Crystal; Space group; Functional; V/N [Å3/atom]; measured
orthorhombic PtSnSe; Pca2_1; PBEsol; 20.5; -
monoclinic Fe5Co2Ni5; C2/m; PBEsol; 10.8; -
rhombohedral KN3; R-3m; optB88-vdW; 20.2; KN3 (I4/mcm): volume 16.62 Å³/atom (diffraction)
tetragonal Sc4CoRu3C8; I-42m; r²SCAN; 11.2; -
monoclinic Ti4TlIn3Sn4; Cm; PBEsol; 20.4; -
trigonal LuLi2Ag3; P-3m1; HSE06; 18.9; -
Cr3Si-type V3Ni; -; SevenNet-0 (machine-learned potential); 12.8; -
tetragonal YPt5Al2; I4/mmm; MACE-MPA-0 (machine-learned potential); 16.0; -